Simulation summary

At the PBEsol level, AgBi$_{3}$S$_{5}$ in C2/m, No. 12 (ε$_{biax}$ = +3% in the (100) plane) shows an average volume per atom of 24.5 Å³/atom. As measured, unstrained AgBi3S5 (C2/m) has a volume of 24.56 Å³/atom (293 K, diffraction).
According to LAK, PbSrSc$_{4}$O$_{8}$ in P$\bar{3}$1m, No. 162 has an average volume per atom of 17.0 Å³/atom.
At the r2SCAN level, Cd$_{2}$CuC$_{10}$N$_{4}$O$_{8}$H$_{14}$Cl$_{4}$ in P$\bar{1}$, No. 2 shows an average volume per atom of 12.5 Å³/atom. Experimentally, it has a volume of 12.39 Å³/atom (190 K, diffraction).
At the HSE06 level, SrTeSe$_{2}$ in P4mm, No. 99 shows an average volume per atom of 29.3 Å³/atom.
At the SevenNet-0 (machine-learned potential) level, Cu$_{3}$Ag$_{2}$In in C2, No. 5 (remark: doubtful: it relaxed to a cell whose proportions differ from the given one's by over 8%) shows an average volume per atom of 15.7 Å³/atom.
According to PBEsol, AuZn$_{5}$ in F$\bar{4}$3m, No. 216 has an average volume per atom of 14.5 Å³/atom.
At the HSE06 level, SnPb$_{2}$STe$_{2}$ in C2/c, No. 15 shows an average volume per atom of 31.0 Å³/atom.
According to SevenNet-l3i5 (machine-learned potential), BiNbO4 in C2/c (-1.5% biaxial strain in the (010) plane) has an average volume per atom of 13.5 Å³/atom. Measurements on unstrained BiNbO4 (P-1) find a volume of 13.55 Å³/atom (diffraction).
At the r²SCAN+D3(BJ) level, Xe in P6$_{3}$/mmc, No. 194 (ε$_{biax}$ = -1.2% in the (0001) plane) shows an average volume per atom of 60.1 Å³/atom.
According to GAM, chalcopyrite ZnGeP$_{2}$ in I$\bar{4}$2d, No. 122 (ε$_{biax}$ = -0.5% in the (110) plane) has an average volume per atom of 20.3 Å³/atom. Experiment gives unstrained ZnGeP2 (I-42d) a volume of 20.05 Å³/atom (diffraction).
According to PET-OMAD-S (machine-learned potential), V$_{3}$C in Pnma, No. 62 (remark: doubtful: it relaxed to a cell whose proportions differ from the given one's by over 8%) has an average volume per atom of 10.5 Å³/atom.
According to PET-MAD-S 1.6+D3(BJ) (machine-learned potential), CSe$_{2}$ in P4$_{2}$/mnm, No. 136 (at 2 GPa) has an average volume per atom of 25.0 Å³/atom.
At the r2SCAN level, PtPdGeSi in P4mm, No. 99 shows an average volume per atom of 15.2 Å³/atom.
At the MACE-MPA-0 (machine-learned potential) level, NpCo$_{2}$ in Fd$\bar{3}$m, No. 227 (ε$_{biax}$ = +1.5% in the (001) plane) shows an average volume per atom of 14.5 Å³/atom. As measured, unstrained NpCo2 (Fd-3m) has a volume of 14.56 Å³/atom (diffraction).
According to r2SCAN, Hg$_{2}$Cd$_{3}$S$_{3}$Te$_{2}$ in R3m, No. 160 has an average volume per atom of 29.3 Å³/atom.
According to EAM (force field), ZrPd$_{5}$Ag$_{2}$ in I4/mmm, No. 139 has an average volume per atom of 16.5 Å³/atom.